Task: estimate the PET-OMAD-S (machine-learned potential) result for TiW3C2N2 in P3m1 (+1.6% axial strain in the [1-100] direction).
Answer: volume per atom 10.2 A^3/atom

Q: What does GGA-PBEsol give for titanium monosilicide in Cmmm?
A: The volume per atom is 14.1 A^3/atom.

Q: What does PET-OMat-S (machine-learned potential) give for cubic zirconium dioxide in Fm-3m?
A: The volume per atom is 11.2 A^3/atom.
When it is measured, the volume is 11.34 Å³/atom (diffraction).

Task: estimate the r²SCAN result for ordered GaP0.2Sb0.8 in P4/mmm (external pressure of 1.5 GPa).
Answer: volume per atom 21.2 A^3/atom

Task: estimate the r²SCAN result for LiV2O4 in Fd-3m (ε_biax = +1.5% in the (001) plane).
Answer: volume per atom 10.1 A^3/atom
Experiment gives unstrained LiV2O4 (Fd-3m) a volume of 10.00 Å³/atom (295 K, diffraction).

Q: What does GGA-PBE give for Fe6CoPt in P4/mmm (-2% uniaxial strain along [110])?
A: The volume per atom is 12.3 A^3/atom.

Task: estimate the GGA-PBE result for MgSn4S3Se2 in Cm.
Answer: volume per atom 25.3 A^3/atom

Q: What does GGA-PBEsol give for Re2Al in I4/mmm?
A: The volume per atom is 14.1 A^3/atom.